1. TaNb2Mo3 (Cmmm): r2SCAN volume 16.7 Å³ per atom
2. YLuTa2S8 (P2/m), superlattice, 1/1 stacking: HSE06+D3 computed band gap 0.95 eV
3. LaCmCl6 (P-6): PBE0-1/3 magnetic moment 0.88 μB per atom
4. MgZnSi (P42/mmc), 1 + 1 superlattice: HSE06 formation energy -0.01 eV per atom
5. Al2AsP (P-3m1), 2 + 2 superlattice: GFN1-xTB (tight binding) shear modulus (Hill average) 25.48 GPa, Young's modulus (Hill average) 69.42 GPa, Poisson's ratio (Hill average) 0.362, longitudinal speed of sound in a polycrystal 5.501 km/s, transverse speed of sound in a polycrystal 2.558 km/s, elastic Debye temperature 333.3 K
6. LaSO (Cmce): r2SCAN volume 19.5 Å³ per atom; vs expt.: volume 19.43 Å³/atom (diffraction)
7. CaCe3Se2S2 (Pmm2), superlattice, 2/2 stacking: PBEsol volume 23.6 Å³ per atom
8. Ni2SnTe2, ultrathin sheet: r2SCAN+rVV10 density of states within about 0.2 eV of the Fermi level 0.500 states/eV per atom